DFT results

GLLB-SC gives MgCdSSe (space group Pmm2, No. 25) (at a pressure of 1.5 GPa) a calculated band gap of 3.2 eV.

GFN1-xTB (tight binding) gives Ti (space group P6/mmm, No. 191) (uniaxially strained by -1.2% along [1-100]) (remark: without LO-TO splitting) a highest zone-center phonon frequency of 289 cm-1.

r2SCAN meta-GGA gives HfZrAl₄ (space group F-43m, No. 216) (remark: doubtful) an electron-phonon coupling constant λ of 0.068 and an electrons' mean free path at 300 K of 34.05 nm.

DFT-LDA gives CdHg₃ZnTe₅ (space group R3m, No. 160) a volume of 33 Å³/atom.

TM predicts that La₂CrMoO₈ (space group C2, No. 5) (uniaxially strained by +1% along [001]) has a largest spin moment on one atom of 1.678 μB.

DFT (PBEsol) gives VRh₂Pt (space group Ama2, No. 40) a lowest optical phonon at the zone centre (negative if imaginary) of 81.19 cm⁻¹, an electron-phonon coupling constant λ of 0.393 and an electrons' mean free path at 300 K of 5.177 nm.

Measurements on VN (Fm-3m) find a volume of 8.79 Å³/atom (diffraction). OFR2 predicts that WC-type VN (space group P-6m2) has a volume of 8 Å³/atom.

rVV10 predicts that W₂Ta₂S₇Se (space group P3m1, No. 156) has an elastic constant C33 of 60.25 GPa, an elastic constant C44 of 9.81 GPa and a Poisson's ratio (Hill average) of 0.270.

r2SCAN meta-GGA predicts that Ta₃Pd₂Zn (space group P4mm, No. 99) has a resistivity times mean free path, ρλ (along c) of 31.55 10⁻¹⁶ Ω m².

rVV10 predicts that ZrWSe4 (space group P2/m) has a calculated band gap of 0.0 eV.

DFT-LDA gives InGa₂AlSb₂As₂ (space group Cm, No. 8) (remark: doubtful: it includes the strain energy of another functional's geometry) a formation energy of -0.2 eV/atom.

HSE06 hybrid DFT gives RbK2ReO4 (space group I-4) (+1.6% biaxial strain in the (001) plane) a strain normal to the (001) plane of -2.447 %.

HSEsol+SOC gives ZrNb₂C₂ (space group Immm, No. 71) a calculated band gap of 0.0 eV.

PET-MAD-S 1.6 (machine-learned potential) predicts that yuanjiangite (AuSn) (uniaxially strained by -0.5% along [0001]) has a lowest optical phonon at the zone centre (negative if imaginary) of 46.99 cm⁻¹.

DFT (PBEsol) predicts that InN (space group F-43m) (+1.6% biaxial strain in the (001) plane) has a lowest optical phonon at the zone centre (negative if imaginary) of 432.4 cm⁻¹.

DFT (PBEsol) predicts that AlGa₃S₂Te₄ (space group P1, No. 1) has a static dielectric constant of 12.

HSE06 hybrid DFT predicts that Sc₂AsO₂ (space group I4/mmm, No. 139) has a density of states within about 0.2 eV of the Fermi level of 0.107 states/eV per atom, a shear modulus (Hill average) of 25.90 GPa, a Young's modulus (Hill average) of 71.38 GPa, an elastic constant C11 of 164.8 GPa, an elastic constant C12 of 124.6 GPa and an elastic constant C13 of 35.07 GPa.

DFT-LDA predicts that LaAlF₆ (space group R-3, No. 148) has a calculated band gap of 6.8 eV.

DFT (PBEsol) predicts that Na2Se (space group Fdd2) has a lowest optical phonon at the zone centre (negative if imaginary) of 21.81 cm⁻¹, a mean electronic relative permittivity of 4.402 and a long-wavelength refractive index (mean over directions) of 2.098.

HSE06 hybrid DFT gives WNb₃C₃ (space group R3m, No. 160) a formation energy of -0.5 eV/atom.

HSE06 hybrid DFT gives BaIn₂ (space group Imma, No. 74) ((001) plane strained biaxially by -0.75%) a density of states within about 0.2 eV of the Fermi level of 0.158 states/eV per atom, an energy relative to the unstrained cell of 0.727 meV/atom and a mean in-plane stress, positive in tension of -0.501 GPa.

r2SCAN meta-GGA predicts that KIrS2 (space group R-3m) has a lowest optical phonon at the zone centre (negative if imaginary) of 110.4 cm⁻¹, a mean electronic relative permittivity of 7.843 and a long-wavelength refractive index (mean over directions) of 2.801.

r2SCAN meta-GGA predicts that Ga₂Al₃P₃Bi₂ (space group Imm2, No. 44) has a hole mass (harmonic mean over directions) of 0.275 m_e.

rigid-ion Morse (force field) gives SrCa₂O₃ (space group Immm, No. 71) a bulk modulus of 77 GPa.